orthorhombic LiCaIr4B4 (F222) | DFT (r2SCAN) | K_0 183 GPa
cubic CoAl2O4 (Fd-3m) | r2SCAN+U | average volume per atom 9.5 A^3/atom
hexagonal LaNiIr4 (P-6m2) | DFT (r2SCAN) | K_0 227 GPa
orthorhombic TiS2 (Pnma) | DFT-PBE | average volume per atom 16.0 A^3/atom; vs expt.: TiS2 (C2/m): volume = 39.12 Å³/atom (diffraction)
monoclinic RbCo2O3 (Cc) | r2SCAN+U+rVV10 | highest magnetic moment on any atom 2.72 μB | saturation magnetisation μ_0M_s 0.14 T | energetic preference for ferromagnetism over the lowest-lying alternative ordering -137.4 meV per magnetic atom
tetragonal Rb2Y2NF5 (P4/mmm) | DFT (r2SCAN) | magnetic moment per atom 0.00 μB/atom
trigonal CsKCrO4 (P3m1) | DFT (r2SCAN) | magnetic moment per atom 0.00 μB/atom
hexagonal LuNi3Ga2 (P6/mmm) | DFT (r2SCAN) | ΔH_f -0.54 eV per atom
Y2Ni2In (Immm) | DFT (r2SCAN) | crystal density 6.83 g cm⁻³ | cohesive energy of the solid 4.48 eV per atom | D(E_F) 0.68 per eV per atom
cubic ZnSe | an optimally tuned hybrid (PBE-based, with a spin-orbit correction) | theoretical difference between the minimum direct gap and the fundamental gap with the optimally tuned hybrid functional 0.00 eV
cubic TiFe7 (Im-3m) | DFT (r2SCAN) | crystal density 7.58 g cm⁻³ | ΔE vs. competing phases 25 meV atom⁻¹ | cohesive energy of the solid 4.72 eV per atom | D(E_F) 0.75 per eV per atom
Co2CrAsO6 (R3) | r2SCAN+U | highest magnetic moment on any atom 2.57 μB | saturation magnetisation μ_0M_s 0.35 T | energetic preference for ferromagnetism over the lowest-lying alternative ordering -44 meV per magnetic atom
CsVOF3 (P4212) | r2SCAN+rVV10 | theoretical electronic band gap 2.10 eV
tetragonal TiTaMo (I4mm) | DFT (r2SCAN) | magnetic moment per atom 0.00 μB/atom
monoclinic Ca2TiReO6 (P21/c) | DFT (r2SCAN) | crystal density 5.96 g cm⁻³
monoclinic B2O3 (Cc) | r2SCAN+rVV10 | crystal density 2.38 g cm⁻³ | ΔE vs. competing phases 50 meV atom⁻¹ | cohesive energy of the solid 6.76 eV per atom; vs expt.: B2O3 (amorphous): density = 1.8 g/cm³; B2O3 (phase not stated): cohesive energy = 748.81 kcal/mol (single crystal, 0 K)
tetragonal Y2InAs (I41/amd) | DFT (r2SCAN) | magnetic moment per atom 0.00 μB/atom
CuMn2AlSe4 (P-4m2) | DFT-PBE | ΔH_f -0.54 eV per atom
tetragonal Nb2WB2 (P4/mbm) | DFT-PBE | crystal density 10.52 g cm⁻³ | cohesive energy of the solid 7.61 eV per atom | D(E_F) 0.27 per eV per atom
tetragonal Np2Pt2In (P4/mbm) | DFT (r2SCAN) | crystal density 14.28 g cm⁻³ | ΔE vs. competing phases 40 meV atom⁻¹ | cohesive energy of the solid 5.43 eV per atom | D(E_F) 0.91 per eV per atom
gillespite-type BaCrSi4O10 | r2SCAN+U (remark: the magnetic order is undecided) | magnetic moment per atom 0.00 μB/atom
cubic Cs2AgBiF6 (Fm-3m) | r2SCAN+rVV10 | ΔH_f -2.52 eV per atom
LiNiI3 (P6322) | r2SCAN+rVV10 | crystal density 5.15 g cm⁻³ | ΔE vs. competing phases 66 meV atom⁻¹ | cohesive energy of the solid 2.86 eV per atom
rhombohedral PaCI (R-3m) | hybrid DFT (HSE06) | theoretical electronic band gap 1.09 eV